Task: estimate the HSE03 result for rhombohedral CdCl₂ in R3̄m, rhombohedral.
Answer: calculated min. direct gap 4.763 eV
Measurements on it find a band gap of 6.4 eV (single crystal, near-normal-incidence reflectance).

Q: What does HSE06@PBE give for CsCl-type CsAu (+2.4% [001] uniaxial strain, lateral dimensions fixed)?
A: The calculated min. direct gap is 2.003 eV.

Q: What does LDA give for 4H-ZnS in P63mc (+0.8% biaxial strain in the (0001) plane)?
A: The calculated min. direct gap is 2.059 eV.
As measured, unstrained ZnS (4H, P63mc) has a band gap of 3.85 eV.

Task: estimate the GGA-PBE result for cubic Sn₃Si₅ in P4̄3m, cubic (+1.2% [111] uniaxial strain).
Answer: calculated min. direct gap 0.629 eV